Computed values

| crystal | space group | case | method | result | expt. |
|---|---|---|---|---|---|
| Ti$_5$VO$_{10}$ | #38 | - | GGA-PBEsol | cell length a 9.834 Å; b 3.783 Å; c lattice constant 9.707 Å; ρ 4.141 g/cc; mean NN distance 1.915 Å | - |
| TiClF | P63/mmc | - | DFT-LDA | cell length a 4.039 Å; c lattice constant 7.748 Å; ρ 3.103 g/cc; mean NN distance 2.069 Å | - |
| antiperovskite tetracobalt nitride | - | uniaxially strained by +2.4% along [111] | GGA-PBEsol | cell length a 3.680 Å; ρ 8.330 g/cc; mean NN distance 1.987 Å; shortest N nearest-neighbour distance 1.840 Å; longest N bond length in the first coordination shell 1.840 Å; avg. transverse strain ε$_T$ -0.800 % | unstrained Co4N (Pm-3m): a = 3.738 Å |
| lithium bismuthate | #167 | - | GGA-PBEsol | cell length a 5.404 Å; c lattice constant 14.23 Å; ρ 7.308 g/cc; mean NN distance 1.952 Å; shortest Li nearest-neighbour distance 1.912 Å; longest Li bond length in the first coordination shell 1.912 Å | - |
| Co$_3$PtGeSi$_3$ | #146 | - | GGA-PBE | cell length a 6.463 Å; c lattice constant 8.094 Å; ρ 8.995 g/cc; mean NN distance 2.382 Å | - |
| WMoS$_3$Te | #44 | under biaxial strain of -2.25% in the (010) plane | PBE+D3(BJ) | cell length a 3.162 Å; b 25.90 Å; c lattice constant 5.433 Å; ρ 7.517 g/cc; mean NN distance 2.442 Å; shortest Mo nearest-neighbour distance 2.390 Å | - |
| Ni$_6$BSi$_2$ | #189 | uniaxially strained by +1.6% along [0001] | GGA-PBEsol | cell length a 6.040 Å; c lattice constant 2.849 Å; ρ 7.731 g/cc; mean NN distance 2.212 Å; shortest Ni nearest-neighbour distance 2.054 Å; longest Ni bond length in the first coordination shell 2.849 Å | unstrained Ni6BSi2 (Fe2P type (C22), P-62m): a = 6.105, c = 2.875 Å |
| WSO$_6$ | #139 | under an applied pressure of 7.5 GPa | GGA-PBEsol | cell length a 4.913 Å; c lattice constant 14.08 Å; ρ 6.096 g/cc; mean NN distance 1.656 Å; ⟨d$_{NN}$⟩ (S site, 6-fold coordination) 1.623 Å | - |